Hg2S2SeZn (P3m1, trigonal); PET-OMat-S (machine-learned potential) (remark: without LO-TO splitting); highest-frequency Γ mode without LO–TO splitting 271 cm-1
Al2NP (R3m, rhombohedral), uniaxially strained by +0.8% along [1-100]; r²SCAN+D3(BJ)-ATM (remark: without LO-TO splitting); highest-frequency Γ mode without LO–TO splitting 664 cm-1
ordered Ta0.5Nb0.5Mo3 (P4/mmm, tetragonal); PET-OMat-S (machine-learned potential) (remark: without LO-TO splitting); highest-frequency Γ mode without LO–TO splitting 267 cm-1
Ag2KS4Sb (I-42m, tetragonal); vdW-DF-C09 (remark: doubtful: it relaxed to a cell whose proportions differ from the given one's by over 8%; without LO-TO splitting); highest-frequency Γ mode without LO–TO splitting 353 cm-1
HfNbO8Zr2 (I-4, tetragonal); MACE-MPA-0 (machine-learned potential) (remark: without LO-TO splitting); highest-frequency Γ mode without LO–TO splitting 651 cm-1
C3HfSi2 (P3m1, trigonal); SevenNet-l3i5 (machine-learned potential) (remark: without LO-TO splitting); highest-frequency Γ mode without LO–TO splitting 915 cm-1
Be (P63/mmc); DFT (r2SCAN) (remark: without LO-TO splitting); highest-frequency Γ mode without LO–TO splitting 722 cm-1
AlAs, +4.5% strain along [001], no Poisson relaxation; PBE+D3(BJ) (remark: without LO-TO splitting); highest-frequency Γ mode without LO–TO splitting 343 cm-1; vs measured: unstrained AlAs (zinc blende, F-43m): highest zone-centre phonon 363 cm⁻¹ (Raman)